orthorhombic WMo2Si6(001) surface (space group C222), 6.6 Å film
functional: PBE
theoretical band gap: 0.0 eV

orthorhombic Sc2InN3(010) surface (space group Immm), 9.2 Å film
functional: PBE
surface energy: 0.9 J/m2

β-TaNO(010) surface, 7.5 Å film
functional: MACE-MPA-0 (machine-learned potential)
surface energy: 2.6 J/m2

wurtzite aluminum nitride (space group P63mc), point defect Va_N⁰, 36-atom cell
functional: PBEsol
net spin moment of the cell: 1 μB
largest spin moment on one atom: 0.022 μB

cubic Rb4ClF3 (space group Pm-3m)
functional: PBEsol
volume: 26 Å³/atom

monoclinic Rb2TeSe4 (space group C2/m), point defect Nb_Te, 25% Nb
functional: PBE0@PBE
theoretical widest gap near the Fermi level: 1.231 eV
theoretical gap between filled and empty levels: 1.231 eV
net spin moment of the cell: 1 μB
largest spin moment on one atom: 0.671 μB

hexagonal BiPd(11-20) surface (space group P63/mmc), 4.3 Å film
functional: WC
density of states within about 0.2 eV of the Fermi level: 0.631 states/eV per atom

monoclinic ordered RuGe0.5Si0.5(001) surface (space group P21), 9.5 Å film
functional: LDA
remark: doubtful: it includes the strain energy of another functional's geometry
surface energy: 2.7 J/m2

tetragonal lithium bromide (LiBr) (space group I4/mmm), point defect Se_Br, under +2% of biaxial strain in the (001) plane, 1 in 16
functional: revPBE
net spin moment of the cell: 1 μB
largest spin moment on one atom: 0.683 μB

delta-dinickel silicide(010) surface, 5.6 Å film
functional: PBE
work function: 5.0 eV
experimental value: Ni2Si (Pnma): work function = 4.94 eV

fcc cobalt(001) surface, 12.3 Å film
functional: MACE-MPA-0 (machine-learned potential)
surface energy: 2.6 J/m2
experimental value: Co (Fm-3m): mean surface energy = 2.282 J/m² (high temperature, near melting point)

PbO (space group P4/nmm), sheet, 1 layer
functional: rVV10
ionization energy: 4.8 eV

RuB2 (space group Pmmn), Au substituting for Ru, 1 in 8
functional: PBEsol
density of states within about 0.4 eV of the Fermi level: 0.354 states/eV per atom

triclinic ordered Mg0.25Cd0.25Zn0.5O (space group P1), point defect Va_Zn⁰ (site 1 of 2), 32-atom cell, from the pure elements
functional: PET-OMat-S (machine-learned potential)
formation energy: 5.6 eV

monoclinic In6C3TeS2 (space group Cm)
functional: PBE
energy of mixing from In2CTe and In2CS in the R3m structure: 6.460 meV/atom

monoclinic SnGeSiN4 (space group P21/m)
functional: r2SCAN+D3(BJ)
remark: doubtful
hole mass (harmonic mean over directions): 1.742 m_e

trigonal WTiN2 (space group P-3m1)
functional: PBEsol
volume: 10 Å³/atom

MoVS4 (space group P-6m2), Cl substituting for S (next to 3 Mo), 1 in 16
functional: vdW-DF2
remark: doubtful: it includes the strain energy of another functional's geometry
substitution energy: 0.9 eV

GaSe (space group P-6m2), sheet, 4 layers
functional: HSE06@PBE
ionization energy: 5.6 eV
experimental value: GaSe (P-6m2): ionisation energy = 5.4 eV (ultraviolet photoemission in ultrahigh vacuum)

trigonal BaCd2P2 (space group P-3m1), point defect Va_P⁰, 30-atom cell
functional: PBE0
theoretical widest gap near the Fermi level: 0.979 eV
theoretical gap between filled and empty levels: 0.074 eV
net spin moment of the cell: 0.991 μB
largest spin moment on one atom: 0.052 μB
experimental value: undoped BaCd2P2 (P-3m1): band gap = 1.46 eV (powder, photoluminescence)

CuFe2O4 (space group I41/amd), Au substituting for Cu, 1 in 4
functional: PBEsol
density of states within about 0.4 eV of the Fermi level: 0.801 states/eV per atom
spin polarisation near the Fermi level: -82.44 %
net spin moment of the cell: 12 μB
largest spin moment on one atom: 1.352 μB

monoclinic ordered Bi2S1.5Te1.5 (space group C2/m), nanosheet, 2 layers
functional: PBE+D3(BJ)
mean distance to the nearest neighbour: 2.855 Å
height between the outermost atoms: 18.01 Å
mean spacing of the layers: 10.15 Å

TlYS2 (space group R-3m), (11-20) surface, 5.9 Å film
functional: GLLB-SC
theoretical smallest direct gap: 3.011 eV

beta-NaFeO2-type magnesium silicon nitride(100) surface, 13.2 Å film
functional: PBE0@PBE
theoretical smallest direct gap: 4.389 eV
experimental value: MgSiN2 (Pna21): smallest direct gap = 6.35 eV (film, optical transmittance)

hexagonal Hf6FeGa2 (space group P-62m), point defect Fe_Hf⁰ (13-fold site), 27-atom cell
functional: PBEsol
mean outward shift of the defect site's first shell of neighbours: -0.041 Å
largest shift of a host atom: 0.111 Å

Sc3AlN4 (space group P21/m), (010) surface, 6.2 Å film
functional: SCAN
remark: doubtful: it includes the strain energy of another functional's geometry
surface energy: 2.7 J/m2

tetragonal InLiO(110) surface (space group P4/mmm), 10.7 Å film
functional: PBE
density of states within about 0.2 eV of the Fermi level: 0.185 states/eV per atom

trigonal ordered In0.5Ga0.5N (space group P3m1), point defect H_i⁰, under -1% of biaxial strain in the (0001) plane (on the ordered crystal's own axes), 36-atom cell, from the pure elements
functional: PBE+D3
remark: doubtful: it includes the strain energy of another functional's geometry
formation energy: 1.1 eV

monoclinic Ge5SnSiC5 (space group Pm)
functional: PBE+D3(BJ)
remark: doubtful: it includes the strain energy of another functional's geometry
formation energy: 0.7 eV/atom

orthorhombic TaWCN (space group Pmm2), point defect Bi_Ta, 12.5% Bi
functional: LDA
density of states within about 0.4 eV of the Fermi level: 0.174 states/eV per atom

V2PAsS6 (space group Cm)
functional: LDA
remark: doubtful: it includes the strain energy of another functional's geometry
formation energy: -0.6 eV/atom

KAgSb2S4 (space group C2), (100) surface, 13.6 Å film
functional: r2SCAN
ionization energy: 5.0 eV